trigonal SnPbSi in #156, with the lattice vectors of SnGeSi / GGA-PBEsol / average DOS within approximately ±0.2 eV of the Fermi level 0.601 states/eV per atom
orthorhombic SnSi₂Ge₃ in #44, -3% uniaxial strain parallel to [010] / HSE / calculated band gap 0.72 eV
rhombohedral InGaSeTe in #160 / DFT-LDA / calculated minimum direct band gap 0.265 eV
olivine-type beryllium aluminate, strained +3.38% in shear between [001] and [100] / HSE06@PBE / calculated minimum direct band gap 7.930 eV [measured: unstrained BeAl2O4 (chrysoberyl, Pnma): band gap = 9.0 eV (single crystal)]
NiHgF3 in Pm-3m / r²SCAN / E_form -1.68 eV atom⁻¹
orthorhombic Mn₂NiAgAl₄ in #47 / GGA-PBE / net spin moment 0.50 Bohr magnetons per atom
germanium selenide, two-dimensional crystal, strained +3% along both in-plane axes / RPBE / electron affinity 3.37 eV
NbSn₃S₈, two-dimensional crystal, strained -0.5% along both in-plane axes / GGA-PBE / average DOS within approximately ±0.2 eV of the Fermi level 0.362 states/eV per atom / ΔE vs. the undeformed cell 0.608 meV per atom / avg. in-plane σ2D (tension > 0) -0.429 N/m
zinc-blende InSb in F-43m / PBE+D3 / volume per atom 36.0 Å3/atom [measured: volume = 33.98 Å³/atom (diffraction)]
hafnium nitride iodide, two-dimensional crystal, strained -1% along both in-plane axes / HSEsol / electron affinity 3.76 eV
orthorhombic VTaO₄ in #30 / PBEsol+U / highest spin moment of any atom 1.872 μB
trigonal lithium aluminum disulfide in #156 / WC / E_form -1.15 eV atom⁻¹
cubic ScLiSn in #216 / GGA-PBEsol / E_form -0.39 eV atom⁻¹
rhombohedral Li₂SbNbO₆ in #148 / HSE / calculated band gap 4.25 eV
In2Ga2N3As in Pmm2, +0.5% biaxial strain in the (100) plane / MACE-MPA-0 (machine-learned potential) / ΔE vs. the undeformed cell 0.411 meV per atom / mean biaxial stress (tension positive) 0.810 GPa
cubic SRO / GGA-PBEsol (remark: not the ground state; doubtful) / net spin moment 0.31 Bohr magnetons per atom [measured: SrRuO3 (orthorhombic distorted perovskite (GdFeO3 type), Pnma): saturation moment per atom = 0.28 μB (high-field magnetization)]
cubic Mg₃ScAg₄ in #229 / GGA-PBE / volume per atom 19.2 Å3/atom
cubic barium titanate in #221 / HSEsol / calculated minimum direct band gap 3.119 eV [measured: band gap = 3.41 eV (thermal gap from high-temperature equilibrium conductivity (above 600 C), conductivity minimum vs PO2)]
TaMoO4, sheet, -1.5% biaxial strain in its plane / r²SCAN / vacuum work function 7.58 eV
orthorhombic In₃P₂As in #20 / GGA-PBE / E_form -0.25 eV atom⁻¹
trigonal InGa₂N₃ in #156 / DFT-LDA (remark: doubtful: it includes the strain energy of another functional's geometry) / ΔE relative to the Cm ordered structure (50% unlike pairs) 27.06 meV per atom
trigonal In₅AlAs₂Sb₄ in #156 / HSEsol / calculated band gap 0.00 eV
orthorhombic CSi₇ in #38, under 1.5 GPa pressure / GGA-PBEsol / unit-cell parameter a 3.610 Å / b 7.331 Å / length of lattice vector c 10.31 Å / crystallographic density Dx 2.539 g cm⁻³ / mean NN distance 2.129 Å / ⟨dNN⟩ (C site, 4-fold coordination) 2.036 Å
tetragonal ordered Sc₀.₈In₀.₂N in #139, +1% uniaxial strain parallel to [110] / GGA-PBEsol / volume per atom 11.6 Å3/atom